Calculations on ZrTa4C5 (R-3m) (-1% biaxial strain in the (0001) plane) with GGA-PBE yield a lattice constant a of 3.163 Å, a lattice constant c of 39.46 Å, a density of 12.75 g/cm³, a mean distance to the nearest neighbour of 2.239 Å, a shortest distance from Zr to its first shell of neighbours of 2.314 Å and a longest distance from Zr to its first shell of neighbours of 2.314 Å.
With GGA-PBEsol, we obtain for Ge9Si2C5 (Pm) (under 4 GPa) a lattice constant a of 7.055 Å, a lattice constant b of 3.000 Å, a lattice constant c of 11.74 Å, a density of 5.161 g/cm³, a mean distance to the nearest neighbour of 1.950 Å and a shortest distance from Ge to its first shell of neighbours of 1.896 Å.
Calculations on MgZn2O3 (Cmc2_1) ((010) plane strained biaxially by -2%) with GGA-PBE yield a lattice constant a of 3.233 Å, a lattice constant b of 17.40 Å, a lattice constant c of 5.153 Å, a density of 4.652 g/cm³, a mean distance to the nearest neighbour of 1.982 Å and a shortest distance from O to its first shell of neighbours of 1.966 Å.
With GGA-PBEsol, we obtain for ScGe2NbO8 (I-4) (+1% [001] uniaxial strain) a lattice constant a of 4.783 Å, a lattice constant c of 10.52 Å, a density of 5.677 g/cm³, a mean distance to the nearest neighbour of 1.830 Å, a shortest distance from Nb to its first shell of neighbours of 2.018 Å and a longest distance from Nb to its first shell of neighbours of 2.214 Å.
Calculations on ScGaAl2O6 (R3) ((0001) plane strained biaxially by +4.5%) with GGA-PBE yield a lattice constant a of 5.226 Å, a lattice constant c of 13.30 Å, a density of 4.192 g/cm³, a mean distance to the nearest neighbour of 1.974 Å, a shortest distance from Ga to its first shell of neighbours of 1.992 Å and a longest distance from Ga to its first shell of neighbours of 2.196 Å.
With GGA-PBEsol, we obtain for VN (vanadium nitride) (P6_3/mmc) ((0001) plane strained biaxially by -0.5%) a lattice constant a of 2.729 Å, a lattice constant c of 5.116 Å, a density of 6.535 g/cm³, a mean distance to the nearest neighbour of 2.030 Å, a shortest distance from V to its first shell of neighbours of 2.030 Å and a longest distance from V to its first shell of neighbours of 2.030 Å. Measurements on unstrained VN (face-centred cubic, Fm-3m) find a density of 6.1 g/cm³.
With GGA-PBE, we obtain for Ag2CuAl2 (Immm) ((001) plane strained biaxially by +0.5%) a lattice constant a of 2.996 Å, a lattice constant b of 3.944 Å, a lattice constant c of 13.54 Å, a density of 6.916 g/cm³, a mean distance to the nearest neighbour of 2.670 Å and a shortest distance from Al to its first shell of neighbours of 2.612 Å.
Calculations on Ti3IrSi4 (Pm) (+1.6% biaxial strain in the (001) plane) with r²SCAN yield a lattice constant a of 4.994 Å, a lattice constant b of 3.820 Å, a lattice constant c of 6.113 Å, a density of 6.385 g/cm³, a mean distance to the nearest neighbour of 2.507 Å and a shortest distance from Ir to its first shell of neighbours of 2.510 Å.
Calculations on Sn2HfTiO6 (I4mm) (at 8 GPa) with GGA-PBEsol yield a lattice constant a of 5.530 Å, a lattice constant c of 8.155 Å, a density of 7.455 g/cm³, a mean distance to the nearest neighbour of 2.000 Å, a shortest distance from O to its first shell of neighbours of 1.800 Å and a longest distance from O to its first shell of neighbours of 2.045 Å.
Calculations on a two-dimensional crystal of Hg6Si2O7 (uniaxial ε = +2.4% along the shortest lattice translation) with GGA-PBE yield a lattice constant a of 5.884 Å, a lattice constant b of 9.665 Å, a mean distance to the nearest neighbour of 1.839 Å, a height between the outermost atoms of 4.409 Å, a shortest distance from Hg to its first shell of neighbours of 2.113 Å and a longest distance from Hg to its first shell of neighbours of 2.148 Å.
Calculations on Ag3Fe2TaO6 (C2/m) with PBE+U yield a lattice constant a of 5.496 Å, a lattice constant b of 9.387 Å, a lattice constant c of 6.448 Å and a β of the conventional cell of 111.6 °.
Calculations on KGd2CuSe4 (Cmcm) with PBE+U yield a lattice constant a of 4.161 Å, a lattice constant b of 14.23 Å and a lattice constant c of 14.49 Å.
With GGA-PBEsol, we obtain for Ga4Al3PAs6 (R3m) (under 1.5 GPa) a lattice constant a of 3.962 Å, a lattice constant c of 67.90 Å, a density of 4.536 g/cm³, a mean distance to the nearest neighbour of 2.417 Å, a shortest distance from P to its first shell of neighbours of 2.355 Å and a longest distance from P to its first shell of neighbours of 2.399 Å.
Calculations on SnGeSe4 (P2_1/c) (+0.8% [010] uniaxial strain) with GGA-PBEsol yield a lattice constant a of 6.766 Å, a lattice constant b of 6.702 Å, a lattice constant c of 6.876 Å, a density of 5.430 g/cm³, a mean distance to the nearest neighbour of 2.562 Å and a shortest distance from Ge to its first shell of neighbours of 2.774 Å.
With r²SCAN, we obtain for Ba2TiSnO6 (Pmm2) a lattice constant a of 4.068 Å, a lattice constant b of 8.096 Å, a lattice constant c of 4.121 Å, a density of 6.573 g/cm³, a mean distance to the nearest neighbour of 2.140 Å and a shortest distance from Ti to its first shell of neighbours of 1.841 Å.
Calculations on Co2PtNiAl4 (P4/mmm) with GGA-PBEsol yield a lattice constant a of 2.814 Å, a lattice constant c of 12.26 Å, a density of 8.199 g/cm³ and a mean distance to the nearest neighbour of 2.484 Å.
With GGA-PBEsol, we obtain for Ti3PtSi4 (Pm) ((001) plane strained biaxially by -1%) a lattice constant a of 4.874 Å, a lattice constant b of 3.678 Å, a lattice constant c of 6.424 Å, a density of 6.505 g/cm³, a mean distance to the nearest neighbour of 2.447 Å and a shortest distance from Si to its first shell of neighbours of 2.410 Å.
Calculations on 4H-Ag (P63/mmc) with GGA-PBEsol yield a lattice constant a of 2.872 Å, a lattice constant c of 9.333 Å, a density of 10.75 g/cm³ and a mean distance to the nearest neighbour of 2.862 Å. When it is measured, a = 2.886, c = 10 Å (diffraction). When Ag (Fm-3m) is measured, the density is 10490 kg/m³, or 10.49 g/cm³ (>99% pure).
With GGA-PBEsol, we obtain for LaIrIn5 (P4/mmm) ((001) plane strained biaxially by +1.6%) a lattice constant a of 4.755 Å, a lattice constant c of 7.433 Å, a density of 8.945 g/cm³, a mean distance to the nearest neighbour of 2.927 Å, a shortest distance from La to its first shell of neighbours of 3.287 Å and a longest distance from La to its first shell of neighbours of 3.362 Å. Measurements on unstrained LaIrIn5 (P4/mmm) find a = 4.69 Å (single crystal, single-crystal X-ray diffraction).
With GGA-PBE, we obtain for PrTiO3 (R-3c) a lattice constant a of 5.583 Å, a lattice constant c of 13.56 Å, a density of 6.443 g/cm³, a mean distance to the nearest neighbour of 2.090 Å, a shortest distance from Ti to its first shell of neighbours of 1.993 Å and a longest distance from Ti to its first shell of neighbours of 1.993 Å.
Calculations on PtNi3Si4 (Cmc2_1) with GGA-PBE yield a lattice constant a of 6.816 Å, a lattice constant b of 11.53 Å, a lattice constant c of 5.317 Å, a density of 7.685 g/cm³, a mean distance to the nearest neighbour of 2.323 Å and a shortest distance from Ni to its first shell of neighbours of 2.306 Å.
Calculations on SnGe3Se3Te (Pm) with rev-vdW-DF2 yield a lattice constant a of 4.457 Å, a lattice constant b of 4.041 Å, a lattice constant c of 11.43 Å, a density of 5.655 g/cm³, a mean distance to the nearest neighbour of 2.637 Å and a β of the conventional cell of 90.77 °.
With GGA-PBEsol, we obtain for GaAl7As4Sb4 (Cm) ((100) plane strained biaxially by -1.5%) a lattice constant a of 28.56 Å, a lattice constant b of 4.116 Å, a lattice constant c of 7.114 Å, a density of 4.284 g/cm³, a mean distance to the nearest neighbour of 2.495 Å and a shortest distance from As to its first shell of neighbours of 2.440 Å.
Calculations on Zn2Hg2Se3Te (Pm) (-1.2% uniaxial strain along [100]) with GGA-PBEsol yield a lattice constant a of 6.922 Å, a lattice constant b of 4.223 Å, a lattice constant c of 7.305 Å, a density of 6.970 g/cm³, a mean distance to the nearest neighbour of 2.537 Å and a shortest distance from Te to its first shell of neighbours of 2.604 Å.